First-principles data

We ran PBE+D3(BJ) on WMoS3Se (P3m1) and found that its volume is 17.9 Å³ per atom.
When rutile titanium dioxide is calculated with revPBE, the volume is 10.8 Å³ per atom. In the lab, it shows a volume of 10.39 Å³/atom (diffraction).
When rock-salt TiN (Fm-3m) (-1% biaxial strain in the (110) plane) is calculated with GFN1-xTB (tight binding), the volume is 9.1 Å³ per atom. As measured, unstrained TiN (Fm-3m) has a volume of 9.49 Å³/atom (diffraction).
We ran PBEsol on NbZr3O8 (P-4m2) (-1% biaxial strain in the (001) plane) and found that its volume is 10.7 Å³ per atom.
When Cu2CaGeSe4 (I-4) is calculated with PBEsol, the volume is 24.0 Å³ per atom.
When TiHfSr2O6 (P4/mmm) is calculated with PET-MAD-S 1.6+D3(BJ) (machine-learned potential), the volume is 12.8 Å³ per atom.
When GeSi5C6 (P3m1) (-4.5% equibiaxial strain in (0001)) is calculated with PBE, the volume is 9.9 Å³ per atom.
When ordered NbAs0.5P0.5 (Imm2) (uniaxially strained by +3% along [010]) is calculated with optB88-vdW, the volume is 17.3 Å³ per atom.
We ran PBE on Sn3HfS4O4 (Cmmm) and found that its volume is 17.4 Å³ per atom.
When AlInCu2O4 (P-3m1) is calculated with r²SCAN, the volume is 11.8 Å³ per atom.
When BaTiO3 (Amm2) is calculated with PBEsol, the volume is 12.8 Å³ per atom. In experiments on it, the volume is 12.85 Å³/atom (diffraction).
We ran PET-OMat-S (machine-learned potential) on cubic strontium fluoride (Fm-3m) and found that its volume is 16.8 Å³ per atom. When SrF2 (Fm-3m) is measured, the volume is 15.54 Å³/atom (diffraction).
We ran PBE on MnBa2Ge3 (Fddd) and found that its volume is 28.0 Å³ per atom.
We ran PBEsol on Al2GaBN4 (Pm) and found that its volume is 9.5 Å³ per atom.
We ran MACE-MPA-0 (machine-learned potential) on GaIn2AlS6 (R3) and found that its volume is 20.3 Å³ per atom.
When B2 W0.5Mo0.5 is calculated with PET-OMat-S (machine-learned potential), the volume is 16.0 Å³ per atom.
We ran PET-MAD-S 1.6 (machine-learned potential) on Al2GaSc3N6 (Amm2) and found that its volume is 11.8 Å³ per atom.
When Pb3Ca (Pm-3m) is calculated with PBEsol, the volume is 28.8 Å³ per atom. Experimentally, it has a volume of 29.25 Å³/atom (diffraction).
We ran GFN1-xTB (tight binding) on B1 germanium carbide and found that its volume is 10.6 Å³ per atom.
When AuAsZr2O6 (P4/mmm) is calculated with PBEsol, the volume is 13.1 Å³ per atom.
When ordered Li3P0.5As0.5 (P-6m2) (+1.5% equibiaxial strain in (10-10)) is calculated with PET-MAD-S 1.6 (machine-learned potential), the volume is 15.7 Å³ per atom.
We ran PBEsol on ordered Hf0.25Ti0.75O2 (Cm) and found that its volume is 12.5 Å³ per atom.
We ran PET-MAD-S 1.6 (machine-learned potential) on AlZr2N (P63/mmc) (+1.6% equibiaxial strain in (0001)) and found that its volume is 16.8 Å³ per atom.
We ran PBEsol on Al3PAs2 (P3m1) (at 3 GPa) and found that its volume is 21.3 Å³ per atom.
When Sn2PbBaO6 (P4/mmm) is calculated with r²SCAN, the volume is 13.9 Å³ per atom.
We ran PET-MAD-S 1.6 (machine-learned potential) on GeSi2C2Sn (P3m1) (+3.6% equibiaxial strain in (0001)) and found that its volume is 16.3 Å³ per atom.
We ran r²SCAN on ordered SnS1.5Se0.5 (Imm2) (+0.75% equibiaxial strain in (001)) and found that its volume is 24.8 Å³ per atom.
We ran MACE-MPA-0 (machine-learned potential) on NbCoLa2S6 (P4/mmm) and found that its volume is 20.4 Å³ per atom.
We ran PET-MAD-S 1.6 (machine-learned potential) on delta-molybdenum mononitride (P63mc) (uniaxially strained by -1% along [1-100]) and found that its volume is 10.0 Å³ per atom. In the lab, unstrained MoN (P63mc) shows a volume of 10.01 Å³/atom (diffraction).
We ran PBE on GeTa2C2Sn (P3m1) (+0.5% equibiaxial strain in (0001)) and found that its volume is 17.5 Å³ per atom.
We ran PW91 on ZrGeTiSiS8 (I-4m2) (at 10 GPa) and found that its volume is 20.2 Å³ per atom.
We ran PBEsol on ZnGeAl (P4mm) and found that its volume is 17.4 Å³ per atom.